MACE-MPA-0 (machine-learned potential) run on B1 CrN (remark: not the ground state) finished: atomic volume = 8.7 Å³ per atom; vs observed: volume = 8.92 Å³/atom (diffraction)
PBEsol+SOC run on β-Ti finished: DOS at EF = 2.066 states/eV per atom, mean Fermi velocity ⟨vF⟩ = 3.148 10⁵ m/s
DFT (PBE) run on SrBiO2Cl in Cmcm, fixed SrBiO2Br cell finished: calculated band gap = 3.40 eV; vs observed: unstrained SrBiO2Cl (Cmcm): band gap = 3.5 eV (powder)
DFT-LDA run on GaInAsBi in R3m finished: E_f = -0.09 eV per atom
DFT (PBEsol) run on TaGeSi in P3212 finished: average DOS within approximately ±0.2 eV of the Fermi level = 0.356 states/eV per atom
DFT (PBE) run on Sc2AlN3 in P-3m1 finished: elastic stiffness c13 = 87.18 GPa, elastic stiffness c33 = 464.6 GPa, elastic stiffness c44 = 133.6 GPa, isotropic Poisson ratio (VRH) = 0.222, longitudinal acoustic velocity (polycrystalline average) = 9.825 km s⁻¹, transverse wave speed cT in a polycrystalline solid = 5.874 km s⁻¹
PET-OMAD-S (machine-learned potential) run on In2Ga2As3Sb in Cm, biaxial ε∥ = -1.5%, (001) plane finished: strain-induced change in total energy = 3.256 meV per atom, average in-plane normal stress (+ tensile, − compressive) = -1.308 GPa
r2SCAN meta-GGA run on CaGa2HfO6 in R-3, pressurized to 3 GPa finished: atomic volume = 12.8 Å³ per atom